{"formula": "orthorhombic RbTlF2", "sg": "Amm2", "case": "3/3 superlattice", "xc": "HSE06", "theoretical band gap [eV]": 2.63}
{"formula": "ZrMnCoPb", "sg": "F-43m", "xc": "HSE06", "remark": "not the ground state", "largest on-site spin moment [μB]": 3.920}
{"formula": "CaRhGeN", "sg": "P4/nmm", "xc": "PET-OMat-S (machine-learned potential)", "single-crystal elastic constant C44 [GPa]": 52.48, "maximum zone-centre phonon frequency ω_max of the modelled cell [cm⁻¹]": 784.8, "ν_VRH": 0.309, "aggregate compressional wave velocity V_P [km/s]": 5.423, "polycrystalline transverse sound velocity [km/s]": 2.849, "θ_D^el [K]": 369.3}
{"formula": "MnSeTe", "case": "sheet", "xc": "r2SCAN+rVV10+SOC", "net magnetization [μB per atom]": 1.04}
{"formula": "cubic NaCaSb", "sg": "F-43m", "xc": "PBEsol", "V/N [A^3/atom]": 32.5}
{"formula": "InSb2Te4", "case": "2D sheet, 2L, θ = 180°, Te atop Te", "xc": "rev-vdW-DF2", "E_vac − E_F [eV]": 4.83}
{"formula": "orthorhombic dimanganese nitride", "sg": "Pnnm", "xc": "optB86b-vdW", "density of electronic states g(E) within roughly 0.4 eV on either side of the Fermi level [states/eV per atom]": 0.915, "DOS spin polarization near E_F [%]": 9.62, "largest on-site spin moment [μB]": 1.782, "lab value": "Mn2N (orthorhombic, Pbcn): ordered moment 1.6 μB (for Mn, 120 K)"}
{"formula": "AlB2-type MgB2", "sg": "P6/mmm", "xc": "OFR2", "V/N [A^3/atom]": 9.5, "lab value": "volume 9.68 Å³/atom (diffraction)"}